DFT results

cadmium indium sulfide (CdIn₂S₄) (Fd3̄m, #227) | rVV10 | V/N 24 Å^3/atom [experimental value: volume = 22.48 Å³/atom (diffraction)]
lithium metagermanate (Li₂GeO₃) (Cmc2₁, #36), r2SCAN-optimized structure | r2SCAN with independent particles and G0W0's gap, at long wavelengths | refractive index 1.62 | optical anisotropy Δn 0.0249 [experimental value: refractive index = 1.73 (orthorhombic, at 589 nm)]
L12 Zr₃Al | BEEF-vdW | effective isotropic shear modulus μ 56.5 GPa | polycrystalline elastic modulus E 143 GPa | aggregate Poisson's ratio 0.265 | elastic stiffness coefficient c11 149 GPa | elastic stiffness coefficient c12 77.1 GPa | elastic stiffness coefficient c13 77.1 GPa [experimental value: Young's modulus = 135 GPa (L1_2)]
filled skutterudite CeFe4P12 (Im-3), on the r2SCAN structure | LC-ωPBE | calculated bandgap 5.0 eV [experimental value: band gap = 0.15 eV (optical spectroscopy)]